First-principles data

Calculations on trigonal Rb3ClBr2 in P-3m1, trigonal (with the lattice vectors of Cs3ClBr2) with MACE-MPA-0+D3(BJ) (machine-learned potential) yield a bulk modulus B_0 of 7 GPa. Calculations on D03 Fe3Si (ferromagnetic order) with PBEsol+SOC yield an average DOS within approximately ±0.4 eV of the Fermi level of 0.914 states/eV per atom, a largest on-site spin moment of 2.468 μB and a max. abs. orbital moment on a single atom of 0.045 μB. As measured, Fe3Si (Fm-3m) has an ordered moment of 2.2 μB (for Fe).